NiTa (space group #221), on the lattice of TaCu / HISS / electronic density of states near the Fermi level (within about 0.2 eV): 0.476 states/eV per atom / spin polarization near the Fermi level: -47.92 % / maximum local spin moment: 0.460 Bohr magnetons
MnRbP (space group #129) / rev-vdW-DF2 (remark: doubtful: this method may have relaxed the cell to another structure than the given one) / electronic density of states near the Fermi level (within about 0.2 eV): 0.528 states/eV per atom / maximum local spin moment: 2.699 Bohr magnetons; vs observed: ordered moment = 3.87 μB (powder, for Mn, 12.5 K, neutron diffraction)
Sn2PtSrGe (space group #107), on the lattice of SrNiSn2Ge / PBEsol / electronic density of states near the Fermi level (within about 0.2 eV): 0.257 states/eV per atom / GH: 35.05 GPa / modulus of elasticity (Hill average): 94.69 GPa / elastic constant C11: 150.7 GPa / elastic constant C12: 69.19 GPa / elastic constant C13: 90.61 GPa
Hf5Se4 (space group #87) / LDA (VWN) / electronic density of states near the Fermi level (within about 0.2 eV): 0.481 states/eV per atom
RuMnSi2 (space group #4), on the lattice of MnFeSi2 / r2SCAN / electronic density of states near the Fermi level (within about 0.2 eV): 0.434 states/eV per atom / spin polarization near the Fermi level: -61.46 % / maximum local spin moment: 1.098 Bohr magnetons
Cu3Au5 (space group #107), at 8 GPa / r2SCAN / electronic density of states near the Fermi level (within about 0.2 eV): 0.253 states/eV per atom
In3Te2 (space group #166), at 3 GPa / TASK / electronic density of states near the Fermi level (within about 0.2 eV): 0.264 states/eV per atom
InPt6Mn (space group #123), +3.6% shear strain between [110] and [001] / r2SCAN / electronic density of states near the Fermi level (within about 0.2 eV): 0.745 states/eV per atom / spin polarization near the Fermi level: 13.81 % / maximum local spin moment: 4.045 Bohr magnetons / E(ε) − E(0): 5.569 meV atom⁻¹ / τ: 3.167 GPa
Pt4Co3Fe3 (space group #156) / r2SCAN / electronic density of states near the Fermi level (within about 0.2 eV): 0.790 states/eV per atom / spin polarization near the Fermi level: -48.62 % / maximum local spin moment: 3.125 Bohr magnetons
Co6WTa (space group #25), +1% biaxial strain in the (001) plane / HSE06 / electronic density of states near the Fermi level (within about 0.2 eV): 0.424 states/eV per atom / spin polarization near the Fermi level: -4.43 % / maximum local spin moment: 1.666 Bohr magnetons
AgAu8 (space group #139) / HISS / electronic density of states near the Fermi level (within about 0.2 eV): 0.222 states/eV per atom
Ni2Pt2GeSi3 (space group #6) / LAK / electronic density of states near the Fermi level (within about 0.2 eV): 0.248 states/eV per atom
Ni3CuInBi (space group P3m1) / r2SCAN / electronic density of states near the Fermi level (within about 0.2 eV): 0.453 states/eV per atom
MoRu2Ni (space group P4/mmm), +1.6% uniaxial strain along [100] / r2SCAN / electronic density of states near the Fermi level (within about 0.2 eV): 0.621 states/eV per atom / ⟨vF⟩: 4.852 10⁵ m/s / E(ε) − E(0): 3.231 meV atom⁻¹ / uniaxial stress (tension positive): 4.891 GPa
Ni2VZrSi4 (space group #99) / PBEsol / electronic density of states near the Fermi level (within about 0.2 eV): 0.753 states/eV per atom / spin polarization near the Fermi level: 0.61 % / maximum local spin moment: 0.093 Bohr magnetons
bcc Nb / rev-vdW-DF2 / electronic density of states near the Fermi level (within about 0.2 eV): 1.559 states/eV per atom / ⟨vF⟩: 5.523 10⁵ m/s
PtNiPd2Ge2 (space group #115), on the lattice of Pd2CoNiGe2 / SCAN / electronic density of states near the Fermi level (within about 0.2 eV): 0.176 states/eV per atom
FePt2Ni (space group I4/mmm) / r2SCAN / electronic density of states near the Fermi level (within about 0.2 eV): 0.817 states/eV per atom / ⟨vF⟩: 3.430 10⁵ m/s / spin polarization near the Fermi level: -62.97 % / maximum local spin moment: 3.358 Bohr magnetons
NpS (space group #225) / PBEsol+SOC / electronic density of states near the Fermi level (within about 0.2 eV): 2.650 states/eV per atom / maximum local spin moment: 2.877 Bohr magnetons / largest orbital moment magnitude on any atom: 2.792 Bohr magnetons; vs observed: ordered moment = 0.9 μB (for Np, 4.2 K)
GaHg2PtGd4 (space group #47), -1.5% uniaxial strain along [010] / HISS / electronic density of states near the Fermi level (within about 0.2 eV): 0.514 states/eV per atom / spin polarization near the Fermi level: 26.21 % / maximum local spin moment: 7.172 Bohr magnetons / E(ε) − E(0): 1.207 meV atom⁻¹ / uniaxial stress (tension positive): -0.835 GPa
Cu3AgSr4 (space group #25), +1% uniaxial strain along [100], other dimensions held / vdW-DF / electronic density of states near the Fermi level (within about 0.2 eV): 0.547 states/eV per atom
A15 V3Sn (space group Pm-3n), -2.4% uniaxial strain along [111] / r2SCAN+SOC / electronic density of states near the Fermi level (within about 0.2 eV): 1.365 states/eV per atom / E(ε) − E(0): 1.272 meV atom⁻¹ / uniaxial stress (tension positive): -1.228 GPa
MoNb2Se6 (space group #12) / rVV10 (remark: doubtful) / electronic density of states near the Fermi level (within about 0.2 eV): 0.349 states/eV per atom
IrBaF6 (space group #166) / SOGGA / electronic density of states near the Fermi level (within about 0.2 eV): 0.925 states/eV per atom / spin polarization near the Fermi level: -97.89 % / maximum local spin moment: 0.693 Bohr magnetons
Ga2Cu3Pd3 (space group #47) / BEEF-vdW / electronic density of states near the Fermi level (within about 0.2 eV): 0.311 states/eV per atom
PtNiPdSi2 (space group #26), +2.4% biaxial strain in the (100) plane, other dimensions held / PBEsol / electronic density of states near the Fermi level (within about 0.2 eV): 0.167 states/eV per atom / E(ε) − E(0): 19.26 meV atom⁻¹ / ⟨σ∥⟩ (tension positive): 9.097 GPa
CdO (space group Fm-3m), -0.8% biaxial strain in the (001) plane / LDA / electronic density of states near the Fermi level (within about 0.2 eV): 0.210 states/eV per atom / ⟨vF⟩: 2.276 10⁵ m/s / E(ε) − E(0): 1.422 meV atom⁻¹ / ⟨σ∥⟩ (tension positive): -2.181 GPa
ZnCu2CdSc4 (space group #166), +0.75% biaxial strain in the (0001) plane / r2SCAN+D3(BJ)-ATM / electronic density of states near the Fermi level (within about 0.2 eV): 0.711 states/eV per atom / E(ε) − E(0): 1.221 meV atom⁻¹ / ⟨σ∥⟩ (tension positive): 1.389 GPa
SnHf2Se3Te3 (space group #156) / MS1 (remark: doubtful: the average over energy may be far from the value at the Fermi level itself, and can even change the other way) / electronic density of states near the Fermi level (within about 0.2 eV): 0.199 states/eV per atom
InRu4Zr5 (space group #123), +2.4% uniaxial strain along [100], other dimensions held / r2SCAN (remark: doubtful) / electronic density of states near the Fermi level (within about 0.2 eV): 0.339 states/eV per atom
Pd5Sr (space group #216) / MS-PBEl / electronic density of states near the Fermi level (within about 0.2 eV): 0.798 states/eV per atom
Cr3Si-type Mo3Si, -4.5% uniaxial strain along [001] / optB88-vdW (remark: doubtful) / electronic density of states near the Fermi level (within about 0.2 eV): 0.507 states/eV per atom